Computed values

PBEsol run on hexagonal InN (indium nitride) (space group P63/mmc) finished: volume per atom = 13 A^3/atom [expt.: InN (P63mc): volume = 15.39 Å³/atom (diffraction)]
r2SCAN+D3(BJ) run on 1T-hafnium diselenide (space group P-3m1), at 1 GPa finished: volume per atom = 24 A^3/atom
r²SCAN run on hexagonal Hf4ZnC2P (space group P-6m2) finished: volume per atom = 16 A^3/atom
WC run on tetragonal BaTaNO2 (space group P4mm) finished: volume per atom = 14 A^3/atom
r²SCAN run on Cd2Sn2As2BiSb (space group C2) finished: volume per atom = 32 A^3/atom
vdW-DF-C09 run on hexagonal gallium(II) sulfide, +0.75% uniaxial strain along [0001] finished: volume per atom = 22 A^3/atom [expt.: unstrained GaS (P63/mmc): volume = 21.57 Å³/atom (diffraction)]
optB88-vdW run on rhombohedral InGeSb2 (space group R-3m) finished: volume per atom = 28 A^3/atom
PBEsol run on hexagonal Ru2Pt (space group P-6m2) finished: volume per atom = 14 A^3/atom
r²SCAN run on TaZrMo2P4 (space group Amm2) finished: volume per atom = 16 A^3/atom
r²SCAN run on Cd2HgZnS4 (space group R3m), +2% uniaxial strain along [1-100] finished: volume per atom = 24 A^3/atom
Stillinger-Weber (force field) run on rhombohedral Cd3Hg2Se5 (space group R3m) finished: volume per atom = 28 A^3/atom
r²SCAN run on rhombohedral Nb2W3 (space group R-3m) finished: volume per atom = 17 A^3/atom
r²SCAN run on orthorhombic Ta2TiMo9 (space group Immm) finished: volume per atom = 16 A^3/atom
rev-vdW-DF2 run on hexagonal CsIBr2 (cesium dibromoiodide) (space group P63/mmc) finished: volume per atom = 61 A^3/atom
PET-OMAD-S (machine-learned potential) run on Ti2NbC2Si (space group P63mc) finished: volume per atom = 12 A^3/atom
r²SCAN run on orthorhombic B4N2PAs (space group Pmm2) finished: volume per atom = 9 A^3/atom
PET-OMAD-S (machine-learned potential) run on tetragonal ZrAl2Ge (space group I4/mmm) finished: volume per atom = 17 A^3/atom
PET-OMAD-S (machine-learned potential) run on tetragonal MgZnSSe (space group P-4m2) finished: volume per atom = 22 A^3/atom
EAM (force field) run on L12 ZrPt3 (space group Pm-3m) finished: volume per atom = 17 A^3/atom [expt.: volume = 15.88 Å³/atom (diffraction)]
PBEsol run on trigonal MgHg2Zn3S6 (space group P3m1) finished: volume per atom = 22 A^3/atom
r2SCAN+rVV10 run on trigonal HfSeTe (space group P3m1), +2% biaxial strain in the (0001) plane finished: volume per atom = 29 A^3/atom
r²SCAN run on monoclinic SnSi4Ge2C3 (space group Cm) finished: volume per atom = 15 A^3/atom
r²SCAN run on rhombohedral Zr2Pt2PbSi (space group R3m) finished: volume per atom = 21 A^3/atom
rMS-RPBEl run on MoAs (space group P-6m2), -2% uniaxial strain along [0001] finished: volume per atom = 16 A^3/atom